Simulation summary

orthorhombic KBaFeWO5F (space group Imm2) by r2SCAN+U => mean atomic volume 14 Å3/atom
monoclinic MgZr4N6 (space group C2) by DFT-HSE06 => mean atomic volume 13 Å3/atom
tetragonal zinc gallate (space group P4122) by DFT-r2SCAN => mean atomic volume 10 Å3/atom
monoclinic tungsten dioxide (space group P21/c) by r2SCAN+U => mean atomic volume 11 Å3/atom; vs observed: volume = 11.09 Å³/atom (diffraction)
Hf2CPo (space group P63/mmc) by DFT-PBEsol => mean atomic volume 18 Å3/atom
orthorhombic ThRuC2 (space group Amm2) by r2SCAN+rVV10 => mean atomic volume 14 Å3/atom
CdBe4Se5 (space group I-4m2) by r2SCAN+rVV10 => mean atomic volume 19 Å3/atom
hexagonal NaMgP (space group P63mc) by DFT-r2SCAN => mean atomic volume 20 Å3/atom
monoclinic ThInSnSb (space group P21/m) by DFT-r2SCAN => mean atomic volume 29 Å3/atom
rhombohedral Ta5Fe6GeSb4 (space group R3m) by DFT-r2SCAN => mean atomic volume 16 Å3/atom
rhombohedral YGaTe2 (space group R-3m) by HSE06+D3 => mean atomic volume 29 Å3/atom
trigonal Al2WCN2 (space group P3m1) by DFT-r2SCAN => mean atomic volume 10 Å3/atom
RhHg3 (space group Cmmm) by r2SCAN+rVV10 => mean atomic volume 21 Å3/atom
orthorhombic YNi2CuBe2 (space group Cmmm) by DFT-PBEsol => mean atomic volume 12 Å3/atom
orthorhombic HfNbO4 (space group Cmmm) by r2SCAN+rVV10 => mean atomic volume 12 Å3/atom
monoclinic In2TiS5 (space group C2/m) by r2SCAN+rVV10 => mean atomic volume 22 Å3/atom
orthorhombic NaMg5B10C2 (space group Amm2) by DFT-r2SCAN => mean atomic volume 9 Å3/atom
rhombohedral Y4N3Br (space group R-3m) by r2SCAN+rVV10 => mean atomic volume 17 Å3/atom
mitrofanovite Pt3Te4 (space group R-3m) by optB86b-vdW => mean atomic volume 24 Å3/atom; vs observed: volume = 23.21 Å³/atom (diffraction)
rhombohedral Ba4YN3 (space group R-3m) by DFT-r2SCAN => mean atomic volume 28 Å3/atom
trigonal Nd3ON2 (space group P-3m1) by DFT-r2SCAN => mean atomic volume 19 Å3/atom
cubic potassium hexaboride (space group Pm-3m) by DFT-r2SCAN => mean atomic volume 11 Å3/atom
CaTaSi4C2N5 (space group Cmc21) by DFT-r2SCAN => mean atomic volume 11 Å3/atom
Mg7BeSi16O40 (space group P2) by DFT-r2SCAN => mean atomic volume 14 Å3/atom
cubic Co3Ni12Ga (space group Im-3m) by DFT-r2SCAN => mean atomic volume 11 Å3/atom
hexagonal CsCu3Se3 (space group P63/mcm) by r2SCAN+rVV10 => mean atomic volume 35 Å3/atom
h-MgO (space group P63/mmc), no spin by DFT-r2SCAN => mean atomic volume 11 Å3/atom; vs observed: MgO (Fm-3m): volume = 9.34 Å³/atom (diffraction)
trigonal ScAl4Ti5N10 (space group P3m1) by DFT-r2SCAN => mean atomic volume 10 Å3/atom
tetragonal Ca4ThIr (space group I4/m) by DFT-r2SCAN => mean atomic volume 37 Å3/atom
Ba2Fe4OS5 (space group Pmm2) by DFT-r2SCAN => mean atomic volume 22 Å3/atom
KNa9In2O8 (space group Pnma) by DFT-r2SCAN => mean atomic volume 15 Å3/atom
ScCoGe (space group P-62m) by DFT-r2SCAN => mean atomic volume 16 Å3/atom